First-principles data

At the hybrid DFT (HSE06) level, orthorhombic MgGeN2 (Pna2_1, No. 33) shows a bandgap calculated with the HSE06 hybrid functional of 4.09 eV. Experiment gives MgGeN2 (Pna21) a band gap of 4.28 eV (film, optical transmittance).
At the hybrid DFT (HSE06) level, cubic CdO2 shows a bandgap calculated with the HSE06 hybrid functional of 3.20 eV.
According to hybrid DFT (HSE06), Sr2CoTaO6 (Fm-3m) has a bandgap calculated with the HSE06 hybrid functional of 3.97 eV.